Calculated properties

Ni8Sn (space group I4/mmm) / r2SCAN meta-GGA / density 9.486 g/cm³ / mean nearest-neighbour distance 2.437 angstrom / cell parameter a 7.572 angstrom / c-axis lattice parameter 3.592 angstrom / avg. NN distance at the Ni site (12 neighbors) 2.523 angstrom
BaZrN2 (space group I-42d) / HSE06 hybrid DFT / calculated E$_{g}$ (direct) 3.156 eV; vs measured: BaZrN2 (P4/nmm): smallest direct gap 1.99 eV (298 K, diffuse reflectance)
SrB2Se4 (space group Cccm), on the lattice of SrB2S4 / HSE06 hybrid DFT / calculated E$_{g}$ (direct) 2.296 eV
Cs$_{2}$SnS$_{2}$O$_{8}$ (space group R-3m) / HSE06+BSE / binding energy E$_{bind}$ of the lowest momentum-direct exciton 1.007 eV / lowest dipole-allowed exciton energy 4.311 eV / index of refraction at 589 nm (excitons included) 1.900
LiCaBN$_{2}$ (space group I-4m2) / DFT (PBEsol) / static ε$_{r}$ 11.1
Li2ScF5 (space group Immm), at 6 GPa / DFT (PBEsol) / volume 11.7 Å3/atom
Mg2CdS2Se (space group Cmc21) / r2SCAN meta-GGA / harmonic mean of the directional hole effective masses 0.694 m_e
Sr$_{2}$CuAgAl$_{4}$Si$_{2}$ (space group C2) / HSE06 hybrid DFT / calculated E$_{gap}$ 0.00 eV
Na3RbAg2Bi2 (space group Pm) / LC-ωPBE (remark: without LO-TO splitting) / highest Γ-point phonon frequency 192 1/cm
GeSn$_{4}$C (space group Cm) / DFT (PBEsol) / density of states within about 0.2 eV of the Fermi energy 0.148 states/eV per atom / Hill-averaged shear modulus G$_{H}$ 30.20 GPa / modulus of elasticity (Hill average) 77.66 GPa / VRH Poisson's ratio 0.286 / longitudinal wave velocity of the polycrystalline aggregate 4.062 km s⁻¹ / transverse elastic wave velocity in the polycrystal 2.225 km s⁻¹
Ti$_{4}$GaN$_{2}$S (space group P-6m2) / TM / volume 12.5 Å3/atom
antimony sulfide (space group Fdd2) / DFT (PBEsol) / volume 26.2 Å3/atom; vs measured: Sb2S3 (Pnma): volume 24.22 Å³/atom (128 K, diffraction)
Al$_{3}$N$_{2}$Sb (space group P3m1) / PET-OMAD-S (machine-learned potential) / lowest optical-branch frequency at the BZ center (negative for an imaginary mode) 32.14 1/cm
ordered Ca$_{2}$PCl$_{0.5}$Br$_{0.5}$ (space group P2/m) / r2SCAN meta-GGA / enthalpy of formation -1.89 eV/atom
Zr$_{2}$Pt$_{2}$GaSb (space group I-42d) / DFT (PBEsol) / enthalpy of formation -1.02 eV/atom
Cs3InP2 (space group Ibam) / MACE-MPA-0 (machine-learned potential) / volume 38.9 Å3/atom; vs measured: Cs3InP2 (P-1): volume 38.09 Å³/atom (diffraction)
ordered Ga$_{0.75}$Al$_{0.25}$P$_{0.25}$Sb$_{0.75}$ (space group R3m) / MACE-MPA-0 (machine-learned potential) / c$_{44}$ 24.19 GPa / VRH Poisson's ratio 0.284 / theoretical Vickers hardness (H$_{v}$, empirical model) 4.008 GPa / longitudinal wave velocity of the polycrystalline aggregate 4.295 km s⁻¹ / transverse elastic wave velocity in the polycrystal 2.357 km s⁻¹ / θ$_{D}$ from elastic constants 259.3 K
MgAg$_{2}$PbS$_{4}$ (space group P-42m) / PET-OMAD-S (machine-learned potential) / enthalpy of formation -0.41 eV/atom
MgTiRhAl (space group F-43m) / DFT-LDA / volume 14.5 Å3/atom
Al$_{5}$P$_{3}$Se$_{3}$ (space group Pmm2) / HLE16 / calculated E$_{gap}$ 1.99 eV
zincblende cadmium selenide, uniaxial strain ∥ [111]: -1.5% / PBEsol on HSE06 bands + spin-orbit coupling / isotropically averaged electron mobility μ$_{e}$ at 300 K 772.8 cm²/Vs / electron mobility parallel to the applied stress at 300 K 767.4 cm²/Vs / average electron mobility perpendicular to the stress at 300 K 775.5 cm²/Vs / hole mobility μ$_{h}$ at 300 K (averaged over directions) 56.70 cm²/Vs / hole mobility parallel to the applied stress at 300 K 91.90 cm²/Vs / μ$_{p}$ (⊥ stress, avg., 300 K) 39.10 cm²/Vs; vs measured: unstrained CdSe (zincblende, F-43m): hole mobility 10 cm²/(V s) (intrinsic); unstrained CdSe (β, F-43m): electron mobility 500 cm²/(V s) (single crystal, 300 K, largest measured, nearly pure)
CsKHfF$_{6}$ (space group P312) / r2SCAN meta-GGA / electron band mass 0.60 m_e
Al1 S6 Sc1 Zn3 (space group R3m) / r2SCAN+D3(BJ) / lowest optical-branch frequency at the BZ center (negative for an imaginary mode) 39.54 1/cm
vacancy-ordered double perovskite Rb$_{2}$SeBr$_{6}$ / r2SCAN+D3(BJ) / calculated E$_{gap}$ 2.18 eV